We ran r2SCAN, at 300 K with vibrations on orthorhombic Ge11 Ni18 Sc6 (#71) and found that its phonon-corrected volume V at room temperature from the r2SCAN meta-GGA is 13.31 A^3/atom. When rhombohedral Ca1 N2 O2 Sc3 (#166) is calculated with r²SCAN, the magnetic moment per atom is 0.00 μ_B/atom. We ran r²SCAN on a (011̄2) slab of rhombohedral C4 Cr3 Re2 (#160) (nonmagnetic calculation) and found that its γ_surf is 3.42 J m⁻². When tetragonal B1 Ir3 Sc1 (#127) is calculated with r²SCAN, the mean atomic volume is 13.7 A^3/atom. As measured, B1 Ir3 Sc1 (Pm-3m) has a volume of 12.79 Å³/atom (diffraction). We ran r2SCAN, with independent particles on orthorhombic Au1 Bi2 Hf5 (#62) and found that its thin-film extinction coefficient (k) at λ = 193 nm is 2.36, its n (film, λ = 193 nm) is 1.75 and its layer thickness d (OD = 3, λ = 193 nm) is 45 nm. We ran r2SCAN+rVV10 on rhombohedral Pd1 Pt3 S4 Si4 (#146) and found that its modulus of elasticity in shear is 88 GPa and its Young modulus is 223 GPa. When ZnAl (P63/mmc) is calculated with r²SCAN, the width of the hyperbolic energy window is 0.00 eV, the chroma √(a*² + b*²) is 1, the L* is 97, the red–green coordinate a* is 0.00, the b* value is 1 and the minimum plasma frequency over polarization directions is 7.87 eV. When ZnGaAlSiAs4 (I-4) is calculated with HSEsol (remark: without LO-TO splitting), the highest phonon wavenumber at q = 0 (without LO–TO splitting) is 404 1/cm. We ran HSE06 on monoclinic Co1 Se1 Si1 (#14) and found that its computed electronic band gap is 1.29 eV. When monoclinic Ca1 O2 (#15) is calculated with HSE06, the computed minimum direct band gap is 5.84 eV. When trigonal C3 F1 Sr1 (#164) is calculated with r²SCAN, the modulus of elasticity in shear is 73 GPa and the Young modulus is 183 GPa. When tetragonal S15 Ta13 Zn14 (#115) (wavelength: 555, thickness: 200) is calculated with r²SCAN, the b* value is 1, the chroma √(a*² + b*²) is 3, the total solar absorptance of a smooth, flat surface is 59 %, the visible light transmission (VLT) at 200 nm film thickness is 0.00 %, the width of the hyperbolic energy window is 0.00 eV and the 555 nm reflectivity contrast between light polarizations is 5 points. We ran r²SCAN on cubic O3 Rb1 Ta1 (#227) and found that its optical dielectric constant calculated with r2SCAN is 4.18. When NaTlGa2Te4 (P4/mcc) is calculated with r²SCAN, the formation enthalpy is -0.59 eV/atom. We ran HSE06 on rhombohedral As1 Bi1 S1 Te2 (#160) and found that its computed minimum direct band gap is 0.57 eV. When the (110) surface of K3WN3 (Cmcm) is calculated with r²SCAN, the γ_surf is 0.68 J m⁻². We ran r2SCANh on rhombohedral Hg3 O12 Sr1 Ti4 (#146) and found that its static dielectric constant ε0 is 126.9. When monoclinic Cs1 Ge1 Mg1 Rb1 Te4 (#5) is calculated with r2SCAN+rVV10, the magnetic moment per atom is 0.00 μ_B/atom. When a (011̄) slab of triclinic As4 Ni1 Se8 Tl2 (#2) (nonmagnetic calculation) is calculated with r2SCAN+rVV10, the γ_surf is 0.31 J m⁻². When tetragonal Ga2 Ge1 N4 Zn1 (#121) (temperature: 300) is calculated with Boltzmann equation in PET-MAD, on a structure that the potential relaxed and DFT didn't, the directionally averaged lattice contribution to the thermal conductivity at room temperature (MLFF + BTE) is 89.73 W/mK, the phonon thermal conductivity in the direction of highest conductivity at room temperature from Boltzmann transport calculations with an ML potential is 89.75 W/mK, the LTC in the most thermally resistive direction at room temperature from the phonon Boltzmann equation with MLIP force constants is 89.71 W/mK, the ratio of maximum to minimum directional lattice thermal conductivity at room temperature from the Boltzmann transport equation with a machine learning interatomic potential is 1.00, the average lattice thermal conductivity without isotope scattering at room temperature from the Boltzmann transport equation with a machine-learned interatomic potential is 100.17 W/mK and the avg. phonon linewidth/frequency (300 K, BTE, ML potential) is 0.39 %. When a (102) slab of tetragonal Co1 S2 Zn1 (#122) is calculated with r²SCAN, the γ_surf is 0.70 J m⁻². When B2 ScRu (Pm-3m) is calculated with r²SCAN, the volumetric mass density is 7.43 g/cc, the signed distance to the hull of all other phases (positive above) is -39 meV/atom and the density of states at the Fermi energy is 0.73 per eV per atom. When it is measured, the density is 7.4 g/cm³ (B2). When a (221) slab of Heusler MgNi₂Sn (nonmagnetic calculation) is calculated with r²SCAN, the work function is 4.00 eV. We ran r2SCAN+U on monoclinic Cl1 Li2 O2 V1 (#12) (temperature: 300) (remark: without scattering by spins) and found that its lattice thermal conductivity along the most conductive direction at room temperature (BTE, r2SCAN+U) is 5.09 W/mK, its r2SCAN+U BTE mean phonon thermal conductivity at room temperature neglecting phonon-isotope scattering is 4.36 W/mK, its a-axis lattice thermal conductivity κ_lat at room temperature (r2SCAN+U, phonon BTE) is 4.89 W/mK, its b-axis κL at room temperature from the phonon BTE with r2SCAN+U is 5.09 W/mK and its c-axis lattice thermal conductivity at room temperature from the Boltzmann transport equation with r2SCAN+U is 3.01 W/mK.